Simulation summary

Ir₅CoAl₄ (P4/mmm, No. 123), at p = 5 GPa | PBEsol | DOS within ~0.2 eV of E_F 0.515 states/eV per atom | spin polarization near the Fermi level -58.35 % | largest local spin magnetic moment μ_spin 1.942 μB
ZnMn₂SnO₆ (R3, No. 146), collinear AFM, moments changing sign from one (0001) plane to the next | r2SCAN | volume 10.7 Å³ per atom
MgAg₂SnSe₄ (I4̄2m, No. 121) | PBEsol | enthalpy of formation -0.44 eV atom⁻¹
Ba2WInO6 (Fm-3m) | PBEsol | G_VRH 75.41 GPa | Hill Young's modulus E_H 195.5 GPa | elastic tensor component C11 275.2 GPa | elastic tensor component C12 102.4 GPa | elastic tensor component C44 68.86 GPa | Poisson's ratio (Voigt–Reuss–Hill average) 0.296
PbCd3S4 (Cm) | HSE06 | volume 27.5 Å³ per atom
Cu₃Co₄Si (I4/mmm, No. 139) | LDA | calculated E_g 0.00 eV
Pb2LiCuS2F2 (P-4m2), -3.6% biaxial strain in the (001) plane, other dimensions held | HSE06 | m_e* 0.39 m0
Mg3Hg5S7Se (P3m1), on the lattice of Cd3Hg5S7Se | HSE06 | calculated E_g 0.47 eV
CaGeBr₆ (Fm3̄m, No. 225) | r2SCAN | volume 38.6 Å³ per atom
Ti₃Pd₂PtIn₃ (P6̄2m, No. 189), uniaxial strain ∥ [0001]: +3.6% | HISS | calculated E_g 0.00 eV
TiMoCo3Pt3 (P-4m2) | r2SCAN (remark: doubtful) | enthalpy of formation -0.32 eV atom⁻¹
ZnHg4Se2Te3 (Cm) | HSE06 | calculated E_g 0.00 eV
AgGaSe₂ (P3m1, No. 156), lattice fixed to that of AgGaS₂ | MGGAC | calculated minimum direct energy gap 1.393 eV; vs observed: unstrained AgGaSe2 (I-42d): band gap = 1.83 eV (polycrystal, 10 K, photoluminescence)
LiAgHgSiS4 (Pc) | r2SCAN | harmonic average of the effective mass of holes over crystal directions 1.085 m0
CuIn₂BiSe₂ (I4̄m2, No. 119) | r2SCAN | elastic tensor component C44 22.28 GPa | Poisson's ratio (Voigt–Reuss–Hill average) 0.338 | speed of sound (longitudinal, polycrystalline) 3.404 km/s | isotropic aggregate V_S 1.684 km/s | Debye temperature from elastic constants 183.5 K
C₅H₄F₂OS₂ (C2/c, No. 15), +0.5% biaxial strain parallel to (100) | RS-DDH | calculated E_g 6.38 eV
BaSiV₂O₈ (P3̄m1, No. 164) | CHGNet 0.3.0 (machine-learned potential) | elastic tensor component C44 21.36 GPa | Poisson's ratio (Voigt–Reuss–Hill average) 0.332 | speed of sound (longitudinal, polycrystalline) 5.543 km/s | isotropic aggregate V_S 2.781 km/s | Debye temperature from elastic constants 374.8 K
W₄Ru₂CoCu (Amm2, No. 38) | PBEsol | volume 13.9 Å³ per atom
In₂Ga₅P₅Sb₂ (R3m, No. 160) | PBEsol | volume 23.9 Å³ per atom
Hf₄CrC₂N₃ (I4mm, No. 107) | HSE06 (remark: not the ground state) | DOS within ~0.2 eV of E_F 0.169 states/eV per atom | spin polarization near the Fermi level -3.94 % | largest local spin magnetic moment μ_spin 2.617 μB
Hf₂SnS₅Se (P3m1, No. 156), -1.5% biaxial strain parallel to (0001) | HSE06+D3 | lattice strain perpendicular to the (0001) planes 0.685 %
Hf₅Ni₃ (P4/mmm, No. 123) | SevenNet-0 (machine-learned potential) | enthalpy of formation -0.36 eV atom⁻¹
CeWO4 (C2/c) | PBEsol | enthalpy of formation -2.66 eV atom⁻¹
Co₂N (Pbcn, No. 60) | SevenNet-l3i5 (machine-learned potential) | G_VRH 38.77 GPa | Hill Young's modulus E_H 110.1 GPa | Poisson's ratio (Voigt–Reuss–Hill average) 0.420 | speed of sound (longitudinal, polycrystalline) 5.935 km/s | isotropic aggregate V_S 2.208 km/s | Debye temperature from elastic constants 356.3 K
C₃₄H₂₆ (P1̄, No. 2), at p = 1 GPa | DD-RSH-CAM | calculated E_g 2.97 eV
Ti₂HfMoC₄ (C2/m, No. 12) | HSE06 | calculated E_g 0.00 eV
Ba₂PbUO₆ (Fm3̄m, No. 225) | r2SCAN | harmonic average of the effective mass of holes over crystal directions 1.895 m0
Se₂S (P2₁, No. 4), -2.4% biaxial strain parallel to (001) | HSE06+D3 | calculated minimum direct energy gap 2.492 eV | harmonic average of the effective mass of holes over crystal directions 1.140 m0 | strain-induced change in total energy 1.564 meV/atom | mean in-plane stress (negative in compression) -0.325 GPa
GeBr₄ (C2/c, No. 15) | PET-MAD-S 1.6+D3(BJ) (machine-learned potential) | volume 34.3 Å³ per atom; vs observed: GeBr4 (P21/c): volume = 34.68 Å³/atom (93 K, diffraction)
La₂PdZnP₂O₂ (P4̄m2, No. 115) | r2SCAN | DOS within ~0.2 eV of E_F 0.434 states/eV per atom
KB3S5 (P1) | rSCAN | calculated minimum direct energy gap 2.916 eV
Co2GaGe (Fm-3m), on the lattice of Co2AlGe | rSCAN | DOS within ~0.2 eV of E_F 0.315 states/eV per atom | Fermi velocity averaged over the Fermi surface 6.363 10⁵ m/s | spin polarization near the Fermi level 28.75 % | largest local spin magnetic moment μ_spin 0.775 μB